Ba2SmCu4O8 [Cmmm], double counting: following, kelvin: 600; r²SCAN+DMFT at 600 K, paramagnetic (remark: 4f levels left out); computed paramagnetic-phase band gap from dynamical mean-field theory 0.0 eV
Ba2CuSi2O7 [P-421m], double counting: following, kelvin: 600; r²SCAN+DMFT at 600 K, paramagnetic; computed paramagnetic-phase band gap from dynamical mean-field theory 4.3 eV; largest long-lived local moment along one axis in paramagnetic DMFT 0.91 μ_B; highest DMFT-calculated instantaneous local moment along the quantization axis 0.96 μ_B
A-site-ordered perovskite Ru4Cu3SrO12, double counting: fixed, kelvin: 600; r²SCAN+DMFT at 600 K with a fixed double counting, paramagnetic; computed paramagnetic-phase band gap from dynamical mean-field theory 0.0 eV; largest long-lived local moment along one axis in paramagnetic DMFT 0.75 μ_B; highest DMFT-calculated instantaneous local moment along the quantization axis 1.66 μ_B
hexagonal perovskite Ir2NiBa3O9, double counting: following, kelvin: 600; r²SCAN+DMFT at 600 K, paramagnetic; computed paramagnetic-phase band gap from dynamical mean-field theory 0.0 eV; largest long-lived local moment along one axis in paramagnetic DMFT 1.80 μ_B; highest DMFT-calculated instantaneous local moment along the quantization axis 1.86 μ_B
Mn3WO6 [R-3], double counting: following, bands: pbesol, kelvin: 600; PBEsol+DMFT at 600 K, paramagnetic; computed paramagnetic-phase band gap from dynamical mean-field theory 2.9 eV; largest long-lived local moment along one axis in paramagnetic DMFT 4.83 μ_B; highest DMFT-calculated instantaneous local moment along the quantization axis 4.85 μ_B
FeSi-type manganese silicide, j: 1.1, double counting: fixed, kelvin: 600; r²SCAN+DMFT at 600 K with J = 1.1 eV and a fixed double counting, paramagnetic; computed paramagnetic-phase band gap from dynamical mean-field theory 0.0 eV; highest DMFT-calculated instantaneous local moment along the quantization axis 2.31 μ_B [experiment: MnSi (P213): band gap = 0 eV (a metal, no gap)]
KNb4O5F [P4/mmm], double counting: following, kelvin: 600; r²SCAN+DMFT at 600 K, paramagnetic; computed paramagnetic-phase band gap from dynamical mean-field theory 0.0 eV; DMFT mass enhancement 1.10
ThCr2Si2-type Ni2KSe2, double counting: fixed, kelvin: 600; r²SCAN+DMFT at 600 K with a fixed double counting, paramagnetic; computed paramagnetic-phase band gap from dynamical mean-field theory 0.0 eV [experiment: Ni2KSe2 (I4/mmm): band gap = 0 eV (metallic, no gap)]